Computed values

## In<sub>3</sub>GaO<sub>6</sub> [R3]
PET-OMat-S (machine-learned potential) results
average volume per atom: 12.4 Å³ per atom

## AlN [F-43m]
AM05 results
average volume per atom: 10.5 Å³ per atom
measured: AlN (P63mc): volume 10.43 Å³/atom (diffraction)

## TiNbCN [P4/mmm]
DFT (PBEsol) results
average volume per atom: 10.2 Å³ per atom

## Rb<sub>3</sub>Bi<sub>2</sub> [C2/c]
DFT (PBE) results
average volume per atom: 48.8 Å³ per atom

## Sn<sub>7</sub>Ge [P-43m]
DFT (PBEsol) results
remark: doubtful
average volume per atom: 33.5 Å³ per atom

## AlTaO4 [P1], Cm order with 62% unlike pairs
SevenNet-l3i5 (machine-learned potential) results
average volume per atom: 12.7 Å³ per atom
measured: AlTaO4 (C2/m): volume 11.73 Å³/atom (diffraction)

## AgLaNCl [R3m], +1% biaxial strain in the (0001) plane
DFT (PBEsol) results
average volume per atom: 19.9 Å³ per atom

## SnGe<sub>5</sub> [P3m1]
GFN1-xTB (tight binding) results
average volume per atom: 25.6 Å³ per atom

## Ti2PdZn [P4/mmm]
DFT (PBEsol) results
average volume per atom: 15.1 Å³ per atom

## hcp copper [P6<sub>3</sub>/mmc], +3% biaxial strain in the (11-20) plane
DFT (r2SCAN) results
average volume per atom: 12.0 Å³ per atom
measured: unstrained Cu (Fm-3m): volume 11.81 Å³/atom (diffraction)

## Li<sub>2</sub>Ti<sub>2</sub>CrO<sub>7</sub> [P2<sub>1</sub>/m]
PBE+U results
average volume per atom: 11.0 Å³ per atom

## L12 MnNi<sub>3</sub>
PW91 results
average volume per atom: 11.3 Å³ per atom
measured: volume 11.60 Å³/atom (diffraction)

## Si<sub>6</sub>Ge<sub>3</sub>CSn<sub>2</sub> [P1]
DFT (PBEsol) results
average volume per atom: 20.5 Å³ per atom

## cubic NaTaO3 [Pm-3m]
SevenNet-0+D3(BJ) (machine-learned potential) results
average volume per atom: 12.5 Å³ per atom
measured: volume 12.15 Å³/atom (diffraction)

## Rb<sub>2</sub>FeNiF<sub>6</sub> [R3m]
PBE+U results
average volume per atom: 15.7 Å³ per atom

## Nd<sub>2</sub>SbO<sub>2</sub> [I4/mmm], -1% biaxial strain in the (110) plane
PET-OMat-S (machine-learned potential) results
average volume per atom: 21.8 Å³ per atom

## GaAl4Sb5 [Imm2], -1.5% biaxial strain in the (010) plane
DFT (PBEsol) results
average volume per atom: 28.6 Å³ per atom

## dhcp aluminium
DFT (PBEsol) results
average volume per atom: 16.2 Å³ per atom
measured: Al (Fm-3m): volume 16.41 Å³/atom (diffraction)

## HfTa<sub>2</sub>C<sub>3</sub> [P-3m1]
DFT (r2SCAN) results
average volume per atom: 11.5 Å³ per atom

## VSnS<sub>4</sub> [Cmmm], at 0.5 GPa
AM05 results
average volume per atom: 20.5 Å³ per atom

## CoNi4Cu5 [P-6m2], at 10 GPa
PET-OMat-S (machine-learned potential) results
average volume per atom: 10.7 Å³ per atom

## Fe<sub>2</sub>PtNi [Cmmm], -3% uniaxial strain along [001]
EAM (force field) results
average volume per atom: 11.7 Å³ per atom

## Pt3NiAl4 [R3], +1.2% biaxial strain in the (0001) plane
MACE-MPA-0 (machine-learned potential) results
average volume per atom: 14.4 Å³ per atom

## Cu3AsS4 [Pmn21], -1.5% biaxial strain in the (001) plane
DFT (PBEsol) results
average volume per atom: 17.4 Å³ per atom
measured: unstrained Cu3AsS4 (Pmn21): volume 18.37 Å³/atom (diffraction)

## GaAl<sub>2</sub>N<sub>3</sub> [Cm], -3.6% uniaxial strain along [100]
DFT (PBE) results
average volume per atom: 10.8 Å³ per atom

## HfSnGeSi<sub>3</sub>N<sub>8</sub> [Pm], at 3 GPa
DFT (PBE) results
average volume per atom: 12.6 Å³ per atom

## LaLuY<sub>2</sub>O<sub>6</sub> [Pm], -3% uniaxial strain along [010]
PET-OMat-S (machine-learned potential) results
average volume per atom: 14.2 Å³ per atom

## potassium metatantalate [Pm-3m]
DFT (LDA) results
average volume per atom: 12.4 Å³ per atom
measured: volume 12.69 Å³/atom (298 K, diffraction)

## HfTa<sub>2</sub>NbC<sub>4</sub> [Cmmm], +1.5% uniaxial strain along [100]
DFT (PBE) results
average volume per atom: 11.6 Å³ per atom

## TiTa<sub>2</sub>Ge<sub>2</sub>Si<sub>4</sub> [C2]
DFT (PBE) results
average volume per atom: 15.1 Å³ per atom

## Zr<sub>2</sub>HF [P-4m2]
DFT (PBEsol) results
average volume per atom: 14.0 Å³ per atom

## Pb<sub>4</sub>SnS<sub>5</sub> [I4/mmm], at 2 GPa
SevenNet-0 (machine-learned potential) results
average volume per atom: 25.7 Å³ per atom